DFT results

Crystal & Space group & Functional & Remark & Calculated band gap [eV] & expt. \\
\hline
layered perovskite Rb$_2$MgF$_4$ & - & DD-r2SCANH with spin-orbit coupling & - & 12.22 & - \\
Sr2Zn2SnN4 & R-3m & HSE06 & - & 1.53 & - \\
KNa(BF$_4$)$_2$ & #155 & HSE06 & - & 10.10 & - \\
Li2ZnGeS4 & I-4 & HSE06 & - & 3.94 & Li2ZnGeS4 (β, monoclinic, Pc): band gap 3.49 eV \\
orthorhombic ZnSnN2 & Pna21 & HSE06 & - & 1.41 & - \\
Cs3AlO3 & P21/c & r2SCAN & - & 3.23 & - \\
Cs$_4$Au$_3$I$_{13}$ & #204 & r2SCAN+rVV10 & - & 0.40 & - \\
LiAgO$_2$ & #53 & HSE06 & - & 2.25 & - \\
LaBi$_2$Te$_2$F$_2$ & #166 & HSE06 & - & 0.80 & - \\
RbCrCl$_3$ & #127 & r2SCAN+U+rVV10 & - & 0.06 & - \\
AgGaSiTe4 & I-4 & HSE06 & - & 2.13 & - \\
Eu$_2$SiS$_4$ (europium thiosilicate) & #11 & r2SCAN & - & 0.52 & - \\
MnBe4Zn & F-43m & r2SCAN & - & 0.00 & - \\
defect chalcopyrite cadmium thioaluminate & #82 & HSE06 & - & 4.02 & band gap 3.82 eV (single crystal, 295 K, transmittance and reflectance) \\
WC-type zirconium monosulfide & - & HSEsol & - & 0.00 & ZrS (NaCl type, Fm-3m): band gap 0 eV (a metal, no gap) \\
TlVWCl$_6$ & #156 & r2SCAN+U & - & 2.66 & - \\
ZnBeGe$_2$N$_4$ & #115 & r2SCANh & - & 3.27 & - \\
Ba$_3$Tm$_2$S$_6$ & #63 & HSE06 & 4f levels left out & 2.52 & - \\
LuO(IO3) & P21 & HSE06 & - & 4.09 & - \\
BaWO$_4$ (barium tungstate) & #141 & HSE06 & - & 6.09 & - \\
Tl$_5$YS$_4$ & #10 & HSE06 & - & 0.98 & - \\
NaLiBe2As2 & P4/nmm & HSE06 & - & 1.77 & - \\
AlGeS & #166 & HSE06 & - & 0.95 & - \\
HgTa2O6 & P42/mnm & HSE06 & - & 3.95 & - \\
NaBiNi$_2$O$_6$ & #149 & HSE06 & - & 2.43 & - \\
LiMnGeF7 & C2 & HSE06 & - & 4.91 & - \\
CrTiSiO5 & C2 & r2SCAN+U & - & 1.09 & - \\
Rh$_3$Te$_8$ & #148 & r2SCAN+rVV10 & - & 0.00 & - \\
Cs$_2$FeSbSe$_5$ & #12 & r2SCAN+rVV10 & - & 0.81 & - \\
AgOsO$_3$ & #62 & r2SCAN & - & 0.36 & - \\
Ba$_7$O$_2$(O$_2$)$_5$ & #107 & evGW0 & - & 3.16 & - \\
SbNS2Cl6 & Immm & HSE06 & - & 2.59 & - \\